1. BaGa2PbO6 (space group R-3, #148): HSE lowest optical-branch frequency at the BZ center (negative for an imaginary mode) 69.80 cm-1
2. 8H-silicon carbide (space group P6_3mc, #186), -0.5% biaxial strain in the (0001) plane: GGA-PBEsol lowest optical-branch frequency at the BZ center (negative for an imaginary mode) 109.5 cm-1, direction-averaged lattice contribution to the thermal conductivity at 300 K 371.8 W m-1 K-1, basal-plane (⊥ c) lattice thermal conductivity at T = 300 K 417.4 W m-1 K-1, lattice thermal conductivity parallel to c (300 K) 280.6 W m-1 K-1, lattice thermal conductivity (κxx + κyy + κzz)/3 at 300 K with one isotope per element 422.2 W m-1 K-1 [expt.: unstrained SiC (4H, P63mc): thermal conductivity = 345 W/(m K) (single crystal, along c, 300 K, semi-insulating); unstrained SiC (hexagonal (listed as wurtzite), P63mc): thermal conductivity = 4.9 W/(cm K), or 490 W/(m K); unstrained SiC (hexagonal α, P63mc): thermal conductivity = 490 W/(m K) (single crystal, in the basal plane, 298 K)]
3. Pb2CdS2Se (space group P3m1): GGA-PBEsol lowest optical-branch frequency at the BZ center (negative for an imaginary mode) 48.91 cm-1, direction-averaged lattice contribution to the thermal conductivity at 300 K 1.138 W m-1 K-1, basal-plane (⊥ c) lattice thermal conductivity at T = 300 K 1.124 W m-1 K-1, lattice thermal conductivity parallel to c (300 K) 1.165 W m-1 K-1, lattice thermal conductivity (κxx + κyy + κzz)/3 at 300 K with one isotope per element 1.139 W m-1 K-1
4. laitakarite (Bi4Se3) (space group R-3m, #166), +3% biaxial strain in the (0001) plane: GFN1-xTB (tight binding) lowest optical-branch frequency at the BZ center (negative for an imaginary mode) 21.79 cm-1
5. IrPtAl2 (space group Cmme): PET-OMAD-S (machine-learned potential) lowest optical-branch frequency at the BZ center (negative for an imaginary mode) 38.38 cm-1
6. Cs2InSb (space group Amm2, #38): GGA-PBEsol lowest optical-branch frequency at the BZ center (negative for an imaginary mode) 36.19 cm-1
7. MgCdSeS (space group Pmm2), -2.25% biaxial strain in the (001) plane: HSE03 lowest optical-branch frequency at the BZ center (negative for an imaginary mode) 29.22 cm-1
8. Sc2InYN4 (space group P2/m, #10): GGA-PBEsol lowest optical-branch frequency at the BZ center (negative for an imaginary mode) 114.3 cm-1
9. TaCu2 (space group Immm, #71): PET-OMAD-S (machine-learned potential) lowest optical-branch frequency at the BZ center (negative for an imaginary mode) 125.1 cm-1
10. RuOI2 (space group Immm, #71): HSE06+D3(BJ) lowest optical-branch frequency at the BZ center (negative for an imaginary mode) 69.97 cm-1
11. Hg3Zn5S5Se3 (space group P3m1), -1.2% biaxial strain in the (0001) plane: Stillinger-Weber (force field) lowest optical-branch frequency at the BZ center (negative for an imaginary mode) 22.47 cm-1
12. LuHfTaO6 (space group P42nm): r2SCAN+D3(BJ)-ATM lowest optical-branch frequency at the BZ center (negative for an imaginary mode) 67.00 cm-1, average ε∞ 4.499, long-wavelength refractive index n∞ averaged over polarisation directions 2.121, birefringence (ne − no) 0.102
13. Ba2ZrSnO6 (space group Fm-3m, #225), at 2 GPa: r²SCAN lowest optical-branch frequency at the BZ center (negative for an imaginary mode) 75.44 cm-1, direction-averaged lattice contribution to the thermal conductivity at 300 K 8.982 W m-1 K-1, lattice thermal conductivity (κxx + κyy + κzz)/3 at 300 K with one isotope per element 9.109 W m-1 K-1
14. MgZrCo4 (space group F-43m, #216): HSE (remark: doubtful: the run may have ended in a false, metastable or unconverged electronic or spin state) lowest optical-branch frequency at the BZ center (negative for an imaginary mode) -491.2 cm-1
15. molybdenum mononitride (space group P6_3/mmc, #194): GGA-PBEsol lowest optical-branch frequency at the BZ center (negative for an imaginary mode) 115.5 cm-1
16. CsIn4Cl5 (space group I4/m): PET-OMAD-S (machine-learned potential) lowest optical-branch frequency at the BZ center (negative for an imaginary mode) -46.77 cm-1
17. Re3Si4 (space group I4/mmm, #139), on the lattice of Mn3Si4: r²SCAN lowest optical-branch frequency at the BZ center (negative for an imaginary mode) 114.2 cm-1
18. AuF2 (space group Cmce), -2% uniaxial strain along [001]: r2SCAN+D3(BJ) lowest optical-branch frequency at the BZ center (negative for an imaginary mode) -129.5 cm-1
19. Cs2H2S (space group C2/c, #15): DFT-LDA lowest optical-branch frequency at the BZ center (negative for an imaginary mode) 27.79 cm-1
20. La3YO (space group Pm-3m, #221): GGA-PBEsol lowest optical-branch frequency at the BZ center (negative for an imaginary mode) 91.27 cm-1, e-ph coupling constant 0.621, mean free path of electrons at 300 K 5.187 nm
21. Ca2Pt2Sn (space group Immm, #71): r²SCAN lowest optical-branch frequency at the BZ center (negative for an imaginary mode) 74.32 cm-1, e-ph coupling constant 0.439, mean free path of electrons at 300 K 7.426 nm
22. CoAu3 (space group P4/mmm, #123): HSE12s (remark: not the ground state) lowest optical-branch frequency at the BZ center (negative for an imaginary mode) 55.33 cm-1
23. α-arsenic, -2% uniaxial strain along [11-20]: HSE06+D3(BJ) lowest optical-branch frequency at the BZ center (negative for an imaginary mode) 186.9 cm-1
24. Al2Ga2SbAs3 (space group Pmm2, #25): HSE lowest optical-branch frequency at the BZ center (negative for an imaginary mode) 60.24 cm-1
25. Zn5STe4 (space group R3m, #160), +1.12% shear strain between [11-20] and [0001]: r²SCAN lowest optical-branch frequency at the BZ center (negative for an imaginary mode) 31.64 cm-1
26. barium yttrium oxide (space group Cmcm, #63): GGA-PBEsol lowest optical-branch frequency at the BZ center (negative for an imaginary mode) 57.50 cm-1, average ε∞ 4.373, direction-averaged lattice contribution to the thermal conductivity at 300 K 6.648 W m-1 K-1, lattice thermal conductivity (κxx + κyy + κzz)/3 at 300 K with one isotope per element 6.666 W m-1 K-1, long-wavelength refractive index n∞ averaged over polarisation directions 2.091 [expt.: BaY2O4 (Pnma): thermal conductivity = 3.9 W/(m K) (polycrystal, 88% dense, 298 K, laser flash with Neumann-Kopp heat capacity)]
27. MgNbVO2F8 (space group Cm, #8), +1.2% uniaxial strain along [100]: rVV10 lowest optical-branch frequency at the BZ center (negative for an imaginary mode) 42.79 cm-1
28. ScAlGe (space group P-62m, #189): GGA-PBEsol lowest optical-branch frequency at the BZ center (negative for an imaginary mode) 101.8 cm-1, ρph(300 K) in the ab plane 110.6 uOhm cm, phonon-limited electrical resistivity ρc at 300 K 64.39 uOhm cm, e-ph coupling constant 0.470, mean free path of electrons at 300 K 3.939 nm
29. CdSbP (space group C2), +1.5% uniaxial strain along [100]: MACE-MPA-0 (machine-learned potential) lowest optical-branch frequency at the BZ center (negative for an imaginary mode) 37.08 cm-1
30. In3GaPAs3 (space group Amm2): DFT-LDA lowest optical-branch frequency at the BZ center (negative for an imaginary mode) 38.67 cm-1
31. TlSbTeO6 (space group P312, #149): r²SCAN lowest optical-branch frequency at the BZ center (negative for an imaginary mode) 46.26 cm-1
32. MgZnGeS4 (space group I-4, #82), +2.4% uniaxial strain along [110]: GGA-PBEsol lowest optical-branch frequency at the BZ center (negative for an imaginary mode) 101.4 cm-1, average ε∞ 5.785, long-wavelength refractive index n∞ averaged over polarisation directions 2.405